MgTlBiCl₆ (space group P312), -2.4% biaxial strain parallel to (112̄0) by HSE06 hybrid DFT -> volume per atom 31 Å3/atom
ScHfP₂ (space group I4₁/amd) by DFT (PBEsol) -> volume per atom 18 Å3/atom
Hg₃SbS₄ (space group P4̄3m) by HSE06 hybrid DFT -> volume per atom 28 Å3/atom
Al₅PBi₂Sb₂ (space group R3m), +0.8% biaxial strain parallel to (0001) by DFT-LDA -> volume per atom 28 Å3/atom
BeTe (space group P42/mnm), at 1 GPa by r2SCAN meta-GGA -> volume per atom 23 Å3/atom
Cd₃Al₂Se₆ (space group R3) by SevenNet-0 (machine-learned potential) -> volume per atom 29 Å3/atom
Ca₂PdCuAl₄ (space group Amm2) by N12 -> volume per atom 19 Å3/atom
Ga6SbAs5 (space group Cm) by DFT (PBEsol) -> volume per atom 24 Å3/atom
Hf₂ZrN (space group Cmmm) by HSE06 hybrid DFT -> volume per atom 18 Å3/atom
ordered Al₀.₂₅In₀.₇₅P₀.₇₅As₀.₂₅ (space group Pm) by SG4 -> volume per atom 25 Å3/atom
InPS₄ (space group I4̄) by r2SCAN meta-GGA -> volume per atom 25 Å3/atom; vs lab value: volume 23.87 Å³/atom (diffraction)
Sr₂RuCuSi₂ (space group P4̄m2) by PET-MAD-S 1.6 (machine-learned potential) -> volume per atom 24 Å3/atom
CdSiN₂ (space group I4̄2d) by PET-MAD-S 1.6+D3(BJ) (machine-learned potential) -> volume per atom 12 Å3/atom
Nb₅Ta₂ (space group R3̄m) by DFT (PBEsol) -> volume per atom 18 Å3/atom
ordered HgSe₀.₅Te₀.₅ (space group P3m1), +1.5% strain applied along the [11̄00] axis by Stillinger-Weber (force field) -> volume per atom 31 Å3/atom
ordered HgTeSe₁.₅S₀.₅ (space group Cm), -0.75% biaxial strain parallel to (001) by rVV10 -> volume per atom 28 Å3/atom